DFT results

We ran HSE on Ge2Si [#141] and found that its theoretical minimum direct band gap is 1.073 eV.

When zinc-blende boron arsenide (under biaxial strain of -1.2% in the (111) plane) is calculated with GGA-PBEsol, the theoretical VBM–CBM gap is 1.0 eV. Experimentally, unstrained BAs (zincblende, F-43m) has a band gap of 1.83 eV (single crystal, UV-Vis transmission).

We ran GW (G0W0@PBEsol) on half-Heusler LiZnAs [F-43m] (-3% biaxial strain in the (001) plane) and found that its theoretical minimum direct band gap is 1.548 eV. Experiment gives unstrained LiZnAs (F-43m) a band gap of 1.51 eV (300 K, optical absorption edge).

When layered LCO is calculated with DFT-LDA, the conduction-band effective mass is 1.58 mₑ.